DFT results

When ZrTi3NbN5 (I4mm) (-1.2% biaxial strain in the (001) plane) is calculated with DFT-PBEsol, the volume is 10.0 Å³ per atom. When trigonal Sb2O3 (P-3m1) is calculated with revTPSS, the volume is 13.9 Å³ per atom. When Sb2O3 (Fd-3m) is measured, the volume is 17.17 Å³/atom (diffraction). We ran PET-OMat-S (machine-learned potential) on trigonal Ir2Pt2GeSi (P3m1) and found that its volume is 15.7 Å³ per atom. We ran Tersoff (force field) on orthorhombic GeSi7 (Amm2) (+1% uniaxial strain along [001]) and found that its volume is 20.4 Å³ per atom. We ran PET-OMAD-S (machine-learned potential) on tetragonal Li5Cl4Br (I4/mmm) (at 4 GPa) and found that its volume is 15.5 Å³ per atom. We ran DFT-PBE on IrRh2Sn (I4/mmm) (+2.4% uniaxial strain along [001]) and found that its volume is 15.9 Å³ per atom. We ran MACE-MPA-0+D3(BJ) (machine-learned potential) on tetragonal Ba2TiSnO6 (P4/mmm) (-1.5% biaxial strain in the (001) plane) and found that its volume is 13.3 Å³ per atom. We ran r2SCAN+rVV10 on InBN2 (Cmm2) and found that its volume is 13.8 Å³ per atom. We ran vdW-DF-C09 on monoclinic Na2H2OS (Pm) and found that its volume is 13.8 Å³ per atom. When CaCdAl (P-62m) is calculated with DFT-PBEsol, the volume is 23.2 Å³ per atom. When orthorhombic AuAg2I3 (Cmcm) is calculated with DFT-PBEsol, the volume is 27.8 Å³ per atom. When orthorhombic NiPb2 (Pnnm) is calculated with PET-OMat-S (machine-learned potential), the volume is 24.1 Å³ per atom.